Computed values

- calcite-type aluminum orthoborate: a hybrid's calculation of manganese's light (HSE06 ΔSCF on r2SCAN+U's structure, scaled to measurement) Mn⁴⁺ R-line energy 1.79 eV
- LiMg5TaO8 (space group Immm), ion: Mn4+: a hybrid's calculation of manganese's light (HSE06 ΔSCF on r2SCAN+U's structure, scaled to measurement) Mn⁴⁺ R-line energy 1.87 eV